Simulation summary

Q: What does LDA give for AlPO4 (space group I-4)?
A: The cell volume per atom is 14.9 Å^3/atom.
When it is measured, the volume is 12.94 Å³/atom (diffraction).

Q: What does PBE+U give for GdMn2F8 (space group I-42m)?
A: The cell volume per atom is 13.3 Å^3/atom.

Task: estimate the GGA-PBEsol result for NaLi5As2 (space group P3m1).
Answer: cell volume per atom 17.5 Å^3/atom

Task: estimate the LDA result for SnSSe (space group R3m) (remark: doubtful: it relaxed to a cell whose proportions differ from the given one's by over 8%).
Answer: cell volume per atom 21.8 Å^3/atom